Simulation summary

spinel cadmium aluminum selenide / G0W0 with spin-orbit coupling / calculated band gap E_g: 2.79 eV; vs experimental value: CdAl2Se4 (I-4): optical gap = 2.95 eV (assuming a direct transition, at room temperature, by optical transmittance and reflectance, on a single crystal)
FeGeSi30 (P1, #1), Mg interstitial defect (Mg_i) / r²SCAN, against HSE06's band edges / donor depth below E_c: 0.49 eV / ionisation energy of the defect's deepest level with respect to the closer band edge: 0.49 eV
Ca4TiN4 (P-1, #2) / r2SCAN meta-GGA / enthalpy of formation: -1.36 eV/atom
NaCaLuF6 (P3) / r2SCAN meta-GGA / calculated smallest direct gap: 8.16 eV
In2W3O12 (Pbcn) / HSE06 hybrid DFT / calculated smallest direct gap: 6.25 eV / D_calc: 4.98 g/cm³ / decomposition energy (negative if stable): -36 meV atom⁻¹
gamma-platinum dibismuthide / rev-vdW-DF2 / net spin moment: 0.00 μ_B/atom
Pt4Si(131) surface (Cmmm, #65), sites: 2 / the study of adsorption in the RPA (on RPBE's orbitals and structures) / RPA energy of CO bound to a single surface atom minus that at its lowest-energy other site: 0.13 eV
AgZn18W17N36 (P-6m2, #187) / r2SCAN meta-GGA / enthalpy of formation: -0.32 eV/atom